Computed values

Task: estimate the PBE+U result for V$_8$MgLi$_3$O$_{16}$ (Cm).
Answer: a 10.34 Å, lattice constant b 6.042 Å, c lattice constant 10.31 Å and angle β between the conventional lattice vectors a and c 108.2 deg

Task: estimate the rev-vdW-DF2 result for CuSn2ZnO4 (P4mm).
Answer: a 3.861 Å, c lattice constant 8.932 Å, D$_{calc}$ 5.367 g cm⁻³ and average nearest-neighbor distance ⟨d$_{NN}$⟩ 2.049 Å

Task: estimate the PET-OMat-S (machine-learned potential) result for hcp Pb (P6$_3$/mmc) (remark: without LO-TO splitting).
Answer: highest optical phonon frequency at Γ 56 cm-1

Q: What does rev-vdW-DF2 give for Al$_4$SiO$_8$ (C2/m) (under 1.5 GPa pressure)?
A: The m$_h$* (harmonic average over directions) is 6.196 mₑ.

Q: What does GGA-PBEsol give for Al$_5$Ni$_3$ (P4/mmm) ((001) in-plane biaxial strain of +2%, no out-of-plane cell relaxation)?
A: The strain-induced change in total energy is 9.411 meV atom⁻¹ and the mean in-plane stress (negative in compression) is 5.543 GPa.

Task: estimate the GGA-PBE result for InGa2P3 (P3m1).
Answer: V/N 22.7 Å³ per atom

Q: What does PET-OMat-S (machine-learned potential) give for InBP2 (P-4m2)?
A: The V/N is 18.0 Å³ per atom.

Task: estimate the GGA-PBE result for TiBi$_2$MgO$_6$ (R3).
Answer: theoretical E$_g$ 2.68 eV

Q: What does GGA-PBEsol give for Sn$_3$Si$_5$ (P3m1)?
A: The V/N is 25.0 Å³ per atom.

Task: estimate the SevenNet-l3i5 (machine-learned potential) result for Al$_2$Cu$_3$Rh$_3$ (R$\bar{3}$m).
Answer: formation enthalpy -0.32 eV atom⁻¹

Q: What does GGA-PBEsol give for NiCu5 (C2/m) (+1% biaxial strain in the (001) plane)?
A: The theoretical E$_g$ is 0.00 eV.

Q: What does HSE06@PBE give for Al$_2$AsSb (P3m1) (-1% (0001) biaxial strain)?
A: The theoretical direct band gap is 1.001 eV.

Experiment gives ZnO (P63mc) a volume of 11.80 Å³/atom (diffraction).
Task: estimate the r²SCAN result for wurtzite ZnO (P6$_3$mc).
Answer: V/N 11.9 Å³ per atom

Task: estimate the MS2 result for Zr$_3$Si$_5$C$_8$ (P$\bar{4}$).
Answer: electron effective mass 0.51 mₑ

When unstrained MoN (P63mc) is measured, the volume is 10.01 Å³/atom (diffraction).
Task: estimate the revPBE result for MoN (P6$_3$/mmc) (+2% (0001) biaxial strain).
Answer: V/N 10.5 Å³ per atom

Q: What does GGA-PBE give for Au$_2$YP$_2$ (I4/mmm) (fixed YNi$_2$P$_2$ cell)?
A: The density of electronic states g(E) within roughly 0.2 eV on either side of the Fermi level is 0.371 states/eV per atom, the polarization-averaged intraband plasma energy is 6.362 eV, the free-carrier plasma energy in the ab plane is 5.596 eV, the bare c-axis plasma frequency ω$_p$,c is 7.669 eV, the orientationally averaged ρλ figure of merit is 9.906 10⁻¹⁶ Ω m² and the basal-plane ρλ is 12.73 10⁻¹⁶ Ω m².